Au2Sn3 (space group R-3c) by DFT (r2SCAN) => lattice constant a 7.300 Å, c-axis length 16.25 Å, theoretical density 9.965 g/cc, average nearest-neighbor distance 2.715 Å, shortest interatomic distance 2.715 Å
ScSi2 (space group C2/c), W substituting for Sc, 1 in 16 by DFT (r2SCAN) => lattice constant a 5.198 Å, b-axis lattice constant 5.198 Å, c-axis length 14.95 Å, average distance from the impurity site to the 10 nearest atoms 2.734 Å, volumetric strain based on volume per atom -1.934 %
InCoTiS3 (space group P2_1/m, monoclinic) by DFT (PBEsol) => lattice constant a 8.134 Å, b-axis lattice constant 3.416 Å, c-axis length 8.662 Å
Hf4C2SbAs (space group P-6m2, hexagonal), Zr_Hf center (site 1 of 2), 1 in every 16 substituted by DFT (r2SCAN) => lattice constant a 3.422 Å, c-axis length 13.10 Å, average distance from the impurity site to the 3 nearest atoms 2.361 Å, volumetric strain based on volume per atom 0.245 %
MgCd4HgTe6 (space group Cm, monoclinic) by DFT (r2SCAN) => lattice constant a 15.35 Å, b-axis lattice constant 4.634 Å, c-axis length 13.07 Å
Y8CuTe4Se3 (space group R-3m, rhombohedral), Br_Se center, 1 in every 6 substituted by DFT (r2SCAN) => lattice constant a 8.422 Å, c-axis length 21.04 Å, average distance from the impurity site to the 6 nearest atoms 3.029 Å, volumetric strain based on volume per atom 0.531 %
AgAlS2 (space group P3m1), As substituting for Ag, 1 in 9 by DFT (r2SCAN) => lattice constant a 3.525 Å, c-axis length 6.953 Å, average distance from the impurity site to the 4 nearest atoms 2.824 Å, volumetric strain based on volume per atom 1.963 %
PdNiGe (space group P4/nmm, tetragonal), Mo_Pd center, dopant: Mo, 25% by DFT (r2SCAN) => lattice constant a 3.628 Å, c-axis length 6.191 Å, average distance from the impurity site to the 13 nearest atoms 2.838 Å, volumetric strain based on volume per atom 0.676 %
Be2HgZnS4 (space group Cm, monoclinic) by hybrid DFT (HSE06) => lattice constant a 12.52 Å, b-axis lattice constant 3.693 Å, c-axis length 6.435 Å, theoretical density 4.668 g/cc, average nearest-neighbor distance 2.182 Å, conventional unit cell angle β 99.71 deg
MnFe7Pt3Ni3 (space group P4mm) by DFT (PBEsol) => lattice constant a 2.617 Å, c-axis length 24.86 Å
BaDy2NiO5 (space group Immm) by DFT (PBEsol) => lattice constant a 3.710 Å, b-axis lattice constant 5.702 Å, c-axis length 11.24 Å, theoretical density 8.397 g/cc, average nearest-neighbor distance 2.181 Å, shortest interatomic distance 1.855 Å; vs expt.: a = 3.773, b = 5.777, c = 11.352 Å (diffraction, on the paper's own axes)
Pt2Se3 (space group C2/m, monoclinic) by r²SCAN+D3(BJ) => lattice constant a 6.475 Å, b-axis lattice constant 3.739 Å, c-axis length 16.77 Å
Pd4Al (space group P213) by DFT (r2SCAN) => lattice constant a 6.650 Å, theoretical density 10.22 g/cc, average nearest-neighbor distance 2.584 Å, shortest interatomic distance 2.499 Å
Y3Mn3S8 (space group R-3m, rhombohedral) by DFT (PBEsol) (remark: not the ground state) => lattice constant a 7.630 Å, c-axis length 18.28 Å
Ga2S3 (gallium sesquisulfide) (space group I4_1md, tetragonal), Zn_Ga center, 1 in every 16 substituted by DFT (r2SCAN) => lattice constant a 6.760 Å, c-axis length 10.69 Å, average distance from the impurity site to the 4 nearest atoms 2.346 Å, volumetric strain based on volume per atom -0.075 %
rhombohedral antimony (space group R-3m, rhombohedral), Nb_Sb center, 1 in every 54 substituted by DFT (r2SCAN) => lattice constant a 4.338 Å, c-axis length 11.40 Å, average distance from the impurity site to the 6 nearest atoms 2.891 Å, volumetric strain based on volume per atom -1.775 %
TiRh5As (space group P4/mmm, tetragonal) by DFT (r2SCAN) => lattice constant a 3.903 Å, c-axis length 6.722 Å
SrCrO4 (space group I41/a), V substituting for Cr, 1 in 4 by hybrid DFT (HSE06) => lattice constant a 5.223 Å, c-axis length 12.36 Å, average distance from the impurity site to the 4 nearest atoms 1.698 Å, volumetric strain based on volume per atom 0.856 %
Cu3AsS4 (space group I-42m, tetragonal), Mg_Cu center (site 1 of 2), 1 in every 15 substituted by DFT (r2SCAN) => lattice constant a 5.313 Å, c-axis length 10.49 Å, average distance from the impurity site to the 4 nearest atoms 2.449 Å, volumetric strain based on volume per atom 2.123 %
Fe7Ir (space group P4/mmm, tetragonal), Mn_Ir center, 1 in every 4 substituted by DFT (r2SCAN) => lattice constant a 4.103 Å, c-axis length 5.797 Å, average distance from the impurity site to the 8 nearest atoms 2.531 Å, volumetric strain based on volume per atom -0.062 %
Sr6Hf6HO17 (space group I422, tetragonal) by DFT (r2SCAN) => lattice constant a 5.760 Å, c-axis length 24.78 Å
FrCdI3 (space group C2/m, monoclinic) by hybrid DFT (HSE06) => lattice constant a 14.44 Å, b-axis lattice constant 11.56 Å, c-axis length 6.238 Å, theoretical density 4.570 g/cc, average nearest-neighbor distance 3.038 Å, conventional unit cell angle β 91.64 deg
InSb5Te9 (space group P3m1, trigonal) by r²SCAN+rVV10 => lattice constant a 4.282 Å, c-axis length 30.72 Å
WMo6 (space group I4/mmm, tetragonal) by DFT (r2SCAN) => lattice constant a 3.152 Å, c-axis length 22.08 Å